| Crystal | Space group | System | Method | Result | expt. |
|---|---|---|---|---|---|
| KTl | No. 194 | gold dopant on a thallium site (site 1 of 2), 1 in 16 | r²SCAN | lattice parameter a 5.358 angstrom; c-axis lattice parameter 12.46 angstrom; average bond length at the dopant site (3 nearest neighbors) 3.025 angstrom; relative change in mean atomic volume -0.579 % | - |
| Ba2TiO4 | P21/c | Sb substituting for Ti, 1 in 4 | r²SCAN | lattice parameter a 6.247 angstrom; cell length b 7.732 angstrom; c-axis lattice parameter 11.82 angstrom; average bond length at the dopant site (4 nearest neighbors) 1.962 angstrom; relative change in mean atomic volume 2.044 % | - |
| PbSnSSe | No. 8 | - | HSE | lattice parameter a 14.75 angstrom; cell length b 4.159 angstrom; c-axis lattice parameter 8.918 angstrom; volumetric mass density 6.566 g/cm³; ⟨d_NN⟩ 2.691 angstrom; β (conventional cell) 126.1 deg | - |
| LiSr2SiO4F | P21/m | Pt substituting for Li, 1 in 4 | HSE | lattice parameter a 6.747 angstrom; cell length b 5.480 angstrom; c-axis lattice parameter 7.105 angstrom; average bond length at the dopant site (5 nearest neighbors) 2.422 angstrom; relative change in mean atomic volume 6.680 % | - |
| InGa₅S₆ | No. 156 | tin dopant on an indium site, 1 in 4 | r²SCAN+D3(BJ) | lattice parameter a 3.624 angstrom; c-axis lattice parameter 23.54 angstrom; average bond length at the dopant site (4 nearest neighbors) 2.559 angstrom; relative change in mean atomic volume -0.135 % | - |
| CuCd₂GaTe₄ | No. 121 | aluminum dopant on a cadmium site, 1 in 8 | r²SCAN | lattice parameter a 6.279 angstrom; c-axis lattice parameter 12.62 angstrom; average bond length at the dopant site (4 nearest neighbors) 2.667 angstrom; relative change in mean atomic volume -0.126 % | - |
| Sr3Ga3Ge2TaO14 | P321 | Al substituting for Ge, 1 in 4 | r²SCAN | lattice parameter a 8.413 angstrom; c-axis lattice parameter 5.102 angstrom; average bond length at the dopant site (4 nearest neighbors) 1.749 angstrom; relative change in mean atomic volume 0.096 % | - |
| Nb₆FeRh | No. 200 | - | r²SCAN | lattice parameter a 5.104 angstrom | - |
| PtHg₄Cu₃ | No. 47 | - | r²SCAN | lattice parameter a 3.562 angstrom; cell length b 4.316 angstrom; c-axis lattice parameter 8.649 angstrom; volumetric mass density 14.84 g/cm³; ⟨d_NN⟩ 2.776 angstrom; average distance d_avg from Hg to the 12 nearest atoms 2.885 angstrom | - |
| BaB2VO6 | R-3 | Zn substituting for B, 1 in 8 | r²SCAN | lattice parameter a 4.993 angstrom; c-axis lattice parameter 16.99 angstrom; average bond length at the dopant site (3 nearest neighbors) 1.957 angstrom; relative change in mean atomic volume 3.759 % | - |
| tetracalcium trialuminate (Ca₄Al₆O₁₃) | No. 217 | mercury dopant on an aluminum site, 1 in 12 | r²SCAN | lattice parameter a 8.797 angstrom; average bond length at the dopant site (4 nearest neighbors) 2.185 angstrom; relative change in mean atomic volume -0.408 % | - |
| Sn₃Ge₄S₃Te₄ | No. 8 | arsenic dopant on a tellurium site (site 1 of 4), 8.33% As | r²SCAN | lattice parameter a 7.794 angstrom; cell length b 4.151 angstrom; c-axis lattice parameter 23.78 angstrom; average bond length at the dopant site (6 nearest neighbors) 2.841 angstrom; relative change in mean atomic volume -1.213 % | - |
| SnTaNbO6 | Cm | - | HSE | lattice parameter a 9.948 angstrom; cell length b 3.839 angstrom; c-axis lattice parameter 7.706 angstrom | - |
| americium antimonide (AmSb) | No. 166 | lanthanum dopant on an americium site, 1 in 14 | GGA-PBEsol | lattice parameter a 4.389 angstrom; c-axis lattice parameter 10.91 angstrom; average bond length at the dopant site (6 nearest neighbors) 3.189 angstrom; relative change in mean atomic volume 0.795 % | - |
| Ba2Au2SnAs | P-6m2 | Ga substituting for As, 1 in 4 | r²SCAN | lattice parameter a 4.677 angstrom; c-axis lattice parameter 9.480 angstrom; average bond length at the dopant site (3 nearest neighbors) 2.567 angstrom; relative change in mean atomic volume 0.160 % | - |
| SrMg6Ga2 | P4/mmm | Al substituting for Mg (site 1 of 3), 1 in 24 | r²SCAN | lattice parameter a 4.535 angstrom; c-axis lattice parameter 10.16 angstrom; average bond length at the dopant site (12 nearest neighbors) 3.136 angstrom; relative change in mean atomic volume -1.077 % | - |
| YPS | No. 62 | antimony dopant on a sulfur site (site 2 of 2), 1 in 16 | r²SCAN | lattice parameter a 5.410 angstrom; cell length b 5.366 angstrom; c-axis lattice parameter 16.80 angstrom; average bond length at the dopant site (5 nearest neighbors) 2.959 angstrom; relative change in mean atomic volume 1.542 % | - |
| Ti₆VRh₅ | No. 12 | nickel dopant on a rhodium site (next to 4 Rh, 8 Ti and 2 V), 1 in 15 | r²SCAN | lattice parameter a 4.316 angstrom; cell length b 12.93 angstrom; c-axis lattice parameter 6.256 angstrom; average bond length at the dopant site (14 nearest neighbors) 2.817 angstrom; relative change in mean atomic volume -0.496 % | - |
| Ru₃Ni₂Al₅ | No. 10 | - | GGA-PBEsol | lattice parameter a 6.462 angstrom; cell length b 3.019 angstrom; c-axis lattice parameter 6.486 angstrom; β (conventional cell) 90.45 deg | - |
| Mg₁₂PdIn₃ | No. 123 | - | r²SCAN | lattice parameter a 4.398 angstrom; c-axis lattice parameter 17.43 angstrom | - |
| Na₃Sr₂CaSb₂Bi | No. 38 | - | r²SCAN | lattice parameter a 4.837 angstrom; cell length b 14.09 angstrom; c-axis lattice parameter 8.280 angstrom | - |
| PdNi₃GeSi₃ | No. 146 | - | r²SCAN | lattice parameter a 6.454 angstrom; c-axis lattice parameter 8.208 angstrom | - |
| In₅PAs₄ | No. 139 | - | r²SCAN | lattice parameter a 3.985 angstrom; c-axis lattice parameter 28.34 angstrom; volumetric mass density 6.675 g/cm³; ⟨d_NN⟩ 2.795 angstrom; minimum distance between any two atoms 2.745 angstrom | - |
| Nb₆RhAu | No. 200 | vanadium dopant on a niobium site, 1 in 24 | r²SCAN | lattice parameter a 5.168 angstrom; average bond length at the dopant site (14 nearest neighbors) 2.975 angstrom; relative change in mean atomic volume -0.811 % | - |
| Heusler TiCu₂Al | - | - | r²SCAN | lattice parameter a 5.981 angstrom; volumetric mass density 6.271 g/cm³; ⟨d_NN⟩ 2.590 angstrom; minimum distance between any two atoms 2.590 angstrom | a = 6.024 Å |
| NpAl₃ | No. 221 | lanthanum dopant on a neptunium site, 1 in 8 | GGA-PBEsol | lattice parameter a 4.231 angstrom; average bond length at the dopant site (12 nearest neighbors) 3.056 angstrom; relative change in mean atomic volume 1.842 % | - |
| Sn₇Ge₇Si₂ | No. 156 | lead dopant on a germanium site (site 3 of 7), 1 in 21 | r²SCAN | lattice parameter a 4.283 angstrom; c-axis lattice parameter 28.15 angstrom; average bond length at the dopant site (4 nearest neighbors) 2.823 angstrom; relative change in mean atomic volume 1.306 % | - |
| Ga₃Al₂N₃P₂ | No. 160 | - | r²SCAN | lattice parameter a 3.419 angstrom; c-axis lattice parameter 42.76 angstrom; volumetric mass density 4.224 g/cm³; ⟨d_NN⟩ 2.016 angstrom; minimum distance between any two atoms 1.887 angstrom | - |
| CsKSeF₆ | No. 149 | - | r²SCAN | lattice parameter a 6.324 angstrom | - |
| LaPtAl | No. 62 | - | r²SCAN | lattice parameter a 7.300 angstrom; cell length b 4.570 angstrom; c-axis lattice parameter 7.831 angstrom | - |
| GaAl₅As₃Sb₃ | No. 6 | - | r²SCAN | lattice parameter a 7.259 angstrom; cell length b 4.187 angstrom; c-axis lattice parameter 10.24 angstrom | - |
| GaAlAsSb | R3m | - | r²SCAN | lattice parameter a 4.187 angstrom; c-axis lattice parameter 41.01 angstrom | - |